DFT results

According to r²SCAN, AlAs3Ga2 (Cc) (remark: doubtful: it includes the strain energy of another functional's geometry) has an enthalpy of formation of -0.51 eV atom⁻¹.
At the PET-OMAD-S+D3(BJ) (machine-learned potential) level, zinkosite (zinc sulfate) ([010] axis strained uniaxially by -0.8%) shows an E_strain of 0.185 meV per atom and an applied uniaxial stress (σ > 0 for tension) of -0.695 GPa.
In experiments on unstrained Si3N4 (P31c), the optical gap is 5.6 eV (powder, diffuse reflectance edge). At the PBE0@PBE level, α-silicon nitride (P31c) ([11-20] axis strained uniaxially by +1.6%) shows a computed band gap of 6.61 eV.
Experiment gives unstrained BiFeO3 (perovskite, R3c) an ordered moment of 3.7 μB (for Fe, neutron diffraction). At the GGA-PBEsol level, BiFeO3 (R3c) (-1% biaxial strain in the (0001) plane) (remark: not the ground state) shows a density of electronic states g(E) within roughly 0.2 eV on either side of the Fermi level of 0.580 states/eV per atom, a degree of spin polarisation around EF of -63.96 %, a highest spin magnetic moment among all atomic sites of 2.540 Bohr magnetons, an E_strain of 1.873 meV per atom and a mean in-plane stress (negative in compression) of -2.707 GPa.
At the GGA-PBEsol level, CdGePSb (R3m) (constrained to the CdGePAs lattice) shows an average electron speed at the Fermi level of 4.064 10⁵ m/s.
At the PBE+U level, O4TiV (P2_1/m) (-4.5% equibiaxial strain in (100), other strain components zero) shows a computed band gap of 1.55 eV.
According to WC, a two-dimensional (2D) nanosheet of MgO2Sn has a computed lowest direct bandgap of 3.165 eV.
As measured, Rb2S (Fm-3m) has a volume of 37.31 Å³/atom (diffraction). According to GGA-PBEsol, antifluorite rubidium sulfide has an average volume per atom of 37.5 Å³/atom.
At the GGA-PBEsol level, B4CoFe2Ni (Pm) shows a density of electronic states g(E) within roughly 0.2 eV on either side of the Fermi level of 0.496 states/eV per atom, a degree of spin polarisation around EF of -55.32 % and a highest spin magnetic moment among all atomic sites of 0.675 Bohr magnetons.
At the r²SCAN level, C2Ge2Si3Sn (Cm) (biaxial ε∥ = -1%, (001) plane) shows an a-axis lattice constant of 11.52 angstrom, a length of lattice vector b of 3.584 angstrom, a c lattice constant of 6.368 angstrom, a D_calc of 4.756 g cm⁻³, an average nearest-neighbor distance of 2.051 angstrom and a shortest Si–neighbor distance in the first coordination shell of 1.884 angstrom.
According to PW91, CoSi (P63/mmc) (started as NiAs type) (remark: doubtful: it includes the strain energy of another functional's geometry) has an E − E(P213) of 211.0 meV per atom.
According to GGA-PBEsol, Ge5Si3 (P-43m) has a harmonic mean of the directional hole effective masses of 0.124 m_e.
At the GGA-PBEsol level, Ga3InP4 (Cm) shows a modulus of rigidity (Hill average) of 45.07 GPa, a Hill Young's modulus EH of 113.5 GPa, a Poisson's ratio (Voigt–Reuss–Hill average) of 0.259, an empirically estimated Vickers hardness of 6.806 GPa and a longitudinal sound speed in the polycrystalline material of 5.645 km s⁻¹.
According to GGA-PBEsol, GeO8Si3 (C2/m) (+2% equibiaxial strain in (100), other strain components zero) has an electron band mass of 0.39 m_e.
At the HSE06@PBE level, As3N5 (Imm2) shows a computed lowest direct bandgap of 2.908 eV.
At the GGA-PBEsol level, CrFeCoAg (F-43m) shows an average volume per atom of 13.2 Å³/atom.